First-principles data

RbF3 (R-3m); HSE; calculated least direct gap 4.27 eV
GaInZnO4 (R3m); r²SCAN, of the electrons alone, at long wavelengths; refractive index 2.020; birefringence 0.011
Ta2MgK2O7 (R-3m); HSE; magnetic moment 0.00 μB per atom
In2Si2O7 (C2/m); an independent-particle absorption spectrum (r²SCAN, shifted to HSE06's gap); electronic permittivity by independent particles 3.02; Abbe number 54.0; spread of the onset of absorption between polarisations 0.75 eV; calculated height of the onset of absorption above the band gap 0.21 eV
Sn3BaSb4 (Pm-3m); GGA-PBEsol; density 6.45 g/cm³; states at Fermi level 0.98 per eV per atom
AcTaO4 (Cmc21), no spin; r²SCAN; density 9.18 g/cm³; cohesive energy 7.34 eV/atom
Nb2Sr2O7 (Ima2); r²SCAN; density 5.14 g/cm³; energy above competing phases 35 meV/atom; cohesive energy 6.47 eV/atom; vs observed: Nb2Sr2O7 (Cmc21): density = 5.206 g/cm³ (from XRD lattice parameters)
ordered PtGa1.5Al0.5 (Pn-3m); r²SCAN+rVV10; formation energy -0.69 eV per atom
Li2IrN (P6/mmm); r²SCAN; magnetic moment 0.00 μB per atom
Ta3Pb2S6 (R3m); LDA; formation energy -1.03 eV per atom
NiS2 (P-4m2); r²SCAN; formation energy 0.10 eV per atom; vs observed: NiS2 (Pa-3): formation enthalpy = -131.4 kJ/mol (298 K)
SnHg2Dy2 (P4/mbm); a learned potential, at 300 K with vibrations, on a structure that the potential relaxed and DFT didn't; volume at 300 K with vibrations by a learned potential 25.13 Å³ per atom
CsSCN (Pnma); r²SCAN; density 2.97 g/cm³; energy above competing phases 7 meV/atom; cohesive energy 4.57 eV/atom; vs observed: density = 2.98 g/cm³ (orthorhombic)
Ge2AsP3 (Pnma), temperature: 300, bands: hse06, carriers: holes, doping: 19; r²SCAN's bands fitted to HSE06's (with spin-orbit coupling); band gap of the bands used, in HSE06 with spin-orbit coupling 1.96 eV
MnZr6Te2 (P-62m); r²SCAN+rVV10; formation energy -0.57 eV per atom
BeB2S4 (I-42m); r²SCAN; formation energy -0.61 eV per atom
dolomite-type CaSnB2O6; r²SCAN+rVV10; volume 10.9 Å³ per atom; vs observed: volume = 10.96 Å³/atom (diffraction)
MnNiF6 (R-3); r²SCAN; volume 11.4 Å³ per atom
HgRuCsAs (P4/nmm); a learned potential, harmonic, on a structure that the potential relaxed and DFT didn't; lowest optical phonon at Γ (negative if imaginary) by a learned potential -21 cm⁻¹; highest phonon at Γ without the LO shift by a learned potential 269 cm⁻¹; lowest phonon among the waves that double the cell (negative if imaginary) by a learned potential -21 cm⁻¹; most imaginary phonon (negative, or 0 if there is none) by a learned potential -21 cm⁻¹; top of the phonon spectrum by a learned potential 278 cm⁻¹
GaInSrP2 (P63mc); r²SCAN; volume 24.4 Å³ per atom
Th2NaS6 (Pmm2); r²SCAN+rVV10; magnetic moment 0.00 μB per atom
Y2O2Te (I4/mmm); r²SCAN+rVV10; density-of-states mass of the electrons 3.70 mₑ; electron mass in the lightest direction 1.08 mₑ; electrons' distance to the next band at their edge 1.49 eV; density-of-states mass of the holes 2.82 mₑ; hole mass in the lightest direction 0.31 mₑ; hole mass in the heaviest direction 5.77 mₑ
GeSi5P4 (C2/m), temperature: 300; r²SCAN; share of the heat-carrying phonons' scattering that is by four-phonon collisions at 300 K by the Boltzmann equation in r2SCAN 5 %; free path beyond which half of the heat is carried at 300 K by the Boltzmann equation in r2SCAN 391.2 nm
Ca3AsBr3 (Pm-3m); r²SCAN+rVV10; magnetic moment 0.00 μB per atom
KLiHfSe3 (Cmcm); r²SCAN (remark: without LO-TO splitting); highest zone-center phonon 460 cm⁻¹
Pd2ZnAl (P4/mmm); r²SCAN; magnetic moment 0.00 μB per atom
Ho2CrO6 (I41/acd); r²SCAN, quasi-harmonic to first order; mean linear thermal expansion at 300 K by r2SCAN 12.0 10⁻⁶/K; mean linear thermal expansion from 300 to 1000 K by r2SCAN 13.1 10⁻⁶/K; mean Grüneisen parameter at 300 K by r2SCAN 1.69; thermal pressure coefficient at 300 K by r2SCAN 4.27 MPa/K
La3NpO8 (Pm-3m); r²SCAN; magnetic moment 0.00 μB per atom
NbScO4 (Pnc2); HSE; calculated band gap 4.92 eV; vs observed: NbScO4 (P2/c): optical gap = 4.8 eV (from a fit with excitons, not a Tauc plot, at room temperature, by diffuse reflectance, on a powder)
ZrGeO4 (I41md); HSE; calculated least direct gap 3.79 eV
Sc4TbS5 (R-3m); r²SCAN; volume 18.5 Å³ per atom
Mg2LiIO6 (R3); r²SCAN; density 4.31 g/cm³; energy above competing phases -43 meV/atom; cohesive energy 4.11 eV/atom